3C-SiC (F-43m) (-2.4% uniaxial strain along [110]) was studied in r2SCAN, where its V/N equals 10.2 Å³/atom. Measurements on unstrained SiC (F-43m) find a volume of 10.35 Å³/atom (diffraction). rock-salt tantalum carbide (Fm-3m, #225) (ε_biax = -1.6% in the (001) plane) was studied in MACE-MPA-0 (machine-learned potential), where its V/N equals 10.9 Å³/atom. Experiment gives unstrained TaC (Fm-3m) a volume of 11.04 Å³/atom (diffraction). Within LDA, AlBN2 (R3m, #160) (ε_biax = +1.5% in the (0001) plane) is found to have a V/N of 8.2 Å³/atom. Within r2SCAN, zinc-blende gallium antimonide (F-43m, #216) (ε_biax = -1% in the (001) plane) is found to have a V/N of 28.5 Å³/atom. Within PBEsol, WNbCSi (P3m1, #156) is found to have a V/N of 13.0 Å³/atom. RbLaO2 (R-3m, #166) (under 7.5 GPa) was studied in AM05, where its V/N equals 17.9 Å³/atom. When RbLaO2 (R-3m) at ambient pressure is measured, the volume is 19.82 Å³/atom (diffraction). B2NP (Amm2) was studied in PBE+D3(BJ), where its V/N equals 10.5 Å³/atom. rock-salt zirconium nitride (Fm-3m, #225) (under 16 GPa) was studied in PBEsol, where its V/N equals 11.2 Å³/atom. As measured, ZrN (Fm-3m) at ambient pressure has a volume of 11.99 Å³/atom (diffraction). BaCd2Sb2 (P-3m1, #164) was studied in PET-OMAD-S (machine-learned potential), where its V/N equals 31.4 Å³/atom. boron nitride (F-43m, #216) (under 6 GPa) was studied in RPBE, where its V/N equals 5.9 Å³/atom. In experiments on BN (F-43m) at ambient pressure, the volume is 5.91 Å³/atom (diffraction). ZB gallium arsenide was studied in r2SCAN, where its V/N equals 22.7 Å³/atom. Measurements on it find a volume of 22.59 Å³/atom (diffraction). ordered Mg0.5Cd0.5Ag (Fm-3m, #225) was studied in PBEsol, where its V/N equals 17.8 Å³/atom. When it is measured, the volume is 18.29 Å³/atom (diffraction).